Calculated properties

Experimentally, TeO3 (VF3-type rhombohedral (phase I, beta-TeO3), R-3c) has a band gap of 3.25 eV (powder). HSE predicts that cubic tellurium(VI) oxide in No. 227 has a calculated least direct gap of 2.62 eV and a calculated band gap with spin-orbit coupling of 2.26 eV.

HSEsol predicts that triclinic BiTeOF₇ in No. 2 has a calculated least direct gap of 5.51 eV, a calculated band gap with spin-orbit coupling of 5.32 eV, a density of 4.66 g/cm³ and an energy above competing phases of 32 meV/atom.

r²SCAN+rVV10 predicts that hexagonal Ba₇Ta₆O₂₁ in No. 194 has a calculated least direct gap of 1.08 eV.

HSE predicts that orthorhombic Lu₂HfO₅ in No. 62 has a calculated least direct gap of 4.96 eV.

HSE predicts that trigonal Y₂Al₂₅N₂₇ in No. 156 has a calculated least direct gap of 1.31 eV and a calculated band gap with spin-orbit coupling of 0.81 eV.

HSE predicts that cubic NaGa₃Te₅ in No. 198 has a calculated least direct gap of 1.78 eV.

HSE predicts that monoclinic NbS₂I₂ in No. 12 has a calculated least direct gap of 2.34 eV.

HSE predicts that rhombohedral KGdO₂ in No. 166 has a calculated least direct gap of 5.34 eV and a calculated band gap with spin-orbit coupling of 5.26 eV.

r²SCANh gives orthorhombic Li₂CuSnBS₅ in No. 20 a calculated least direct gap of 2.70 eV, a density of 3.34 g/cm³ and an energy above competing phases of 54 meV/atom.

HSE predicts that orthorhombic TaMoO₄ in No. 60 has a calculated least direct gap of 2.35 eV, a density of 8.39 g/cm³ and an energy above competing phases of -17 meV/atom.

Experimentally, MgSiO3 (R-3) has a density of 3.8 g/cm³ (ilmenite, 298 K). Experimentally, MgSiO3 (enstatite, Pbca) has a band gap of 8.8 eV (300 K, normal-incidence specular reflectance). HSE06+D3 predicts that akimotoite (MgSiO3) in R-3 has a calculated least direct gap of 8.61 eV, a density of 3.91 g/cm³ and an energy above competing phases of 60 meV/atom.

HSE predicts that V2TeO7 in P213 has a calculated least direct gap of 2.46 eV and a calculated band gap with spin-orbit coupling of 2.38 eV.